Simulation summary

Q: What does r2SCAN+rVV10 give for EuGa2Te4 (No. 66)?
A: The calculated bandgap is 0.0 eV.
Experimentally, EuGa2Te4 (Imma) has a band gap of 1.1 eV (powder, 295 K, diffuse reflectance).

Q: What does HSE06 give for La3BiS6 (No. 11)?
A: The calculated bandgap is 1.8 eV.

Task: estimate the HSE06 result for CsDySiS4 (No. 19) (remark: 4f levels left out).
Answer: calculated bandgap 4.0 eV

Q: What does an optimally tuned hybrid with spin-orbit coupling give for Rb2Sn2Te3 (C2/c)?
A: The calculated bandgap is 1.1 eV.

Task: estimate the HSE06+D3 result for LiAlTeSe (No. 33).
Answer: calculated bandgap 3.6 eV

Task: estimate the r²SCAN result for Zr3MoN6 (Cmc21).
Answer: calculated bandgap 1.9 eV

Task: estimate the HSE06 result for Cu3POSe3 (No. 8).
Answer: calculated bandgap 1.4 eV

Task: estimate the DD-RSH-CAM with spin-orbit coupling result for Ba3In2O6 (No. 139).
Answer: calculated bandgap 3.1 eV
In the lab, Ba3In2O6 (I4/mmm) shows a band gap of 2.8 eV (tetragonal, powder).

Task: estimate the GW (G0W0@r2SCAN) result for Ca2NF (R-3m) (start: r²SCAN).
Answer: calculated bandgap 3.5 eV

Task: estimate the HSE06 result for ThTaN3 (No. 62).
Answer: calculated bandgap 1.5 eV

Task: estimate the HSE06 result for BaSrLuBiO6 (No. 4).
Answer: calculated bandgap 3.4 eV

Q: What does G0W0 with spin-orbit coupling give for KZnScTe3 (No. 63)?
A: The calculated bandgap is 2.0 eV.

Q: What does evGW0 give for YScO3 (Pnma)?
A: The calculated bandgap is 7.5 eV.
Experimentally, YScO3 (phase not stated) has a band gap of 5.8 eV (film, co-sputtered on Ge).

Task: estimate the DD-r2SCANH with spin-orbit coupling result for Zn3Mo2O9 (No. 11).
Answer: calculated bandgap 5.8 eV

Task: estimate the r²SCAN result for ZrTi2Ga4 (No. 139).
Answer: calculated bandgap 0.0 eV

Task: estimate the r2SCANh result for Ag8InGa7O16 (No. 1).
Answer: calculated bandgap 1.4 eV

Q: What does HSE06 give for CdS2O6F2 (No. 148)?
A: The calculated bandgap is 6.5 eV.

Task: estimate the HSE06 result for SrCaSn (No. 62).
Answer: calculated bandgap 0.7 eV

Task: estimate the HSE06 result for BiSb3Te6 (No. 26).
Answer: calculated bandgap 0.9 eV
Measurements on BiSb3Te6 (alloy, R-3m) find a band gap of 0.17 eV (FTIR absorption edge).

Q: What does an optimally tuned hybrid with spin-orbit coupling give for GaAs?
A: The calculated bandgap is 1.2 eV.
In experiments on it, the band gap is 1.4 eV (zincblende).

Q: What does HSE06 give for Cu2ZnSiS4 (Pmn21)?
A: The calculated bandgap is 2.6 eV.
Experiment gives it a band gap of 3.25 eV (orthorhombic, wurtzite-derived).

Task: estimate the HSE06 result for Te17Se12 (No. 1).
Answer: calculated bandgap 0.7 eV

Task: estimate the HSEsol result for zinc-blende PbTe (NM calculation).
Answer: calculated bandgap 0.8 eV
When PbTe (Fm-3m) is measured, the band gap is 0.31 eV (direct).

Task: estimate the r²SCAN result for PtTh4Te4 (C2/m).
Answer: calculated bandgap 0.0 eV

Task: estimate the r2SCANh result for Cu9Al27As17NSe18 (No. 25).
Answer: calculated bandgap 1.6 eV

Q: What does r²SCAN give for Pu2Pd2In (No. 127)?
A: The calculated bandgap is 0.0 eV.

Q: What does DD-r2SCANH with spin-orbit coupling give for LiBiSi2O6 (No. 15)?
A: The calculated bandgap is 6.0 eV.

Q: What does HSE06 give for Bi12GeO20 (I23)?
A: The calculated bandgap is 3.7 eV.
Experiment gives it an optical gap of 3.0 eV (approximate absorption edge).

Q: What does r2SCAN+rVV10 give for Ga4SnS7 (No. 7)?
A: The calculated bandgap is 2.7 eV.
As measured, it has a band gap of 3.1 eV (monoclinic).

Q: What does PBE0 give for Ba2Zn2(AsO4)2(TeO3) (P21/c)?
A: The calculated bandgap is 6.0 eV.

Q: What does HSE06 give for AgZn2AlSe4 (No. 121)?
A: The calculated bandgap is 2.3 eV.

Q: What does r²SCAN give for Bi3PdGe6O18 (No. 1)?
A: The calculated bandgap is 1.2 eV.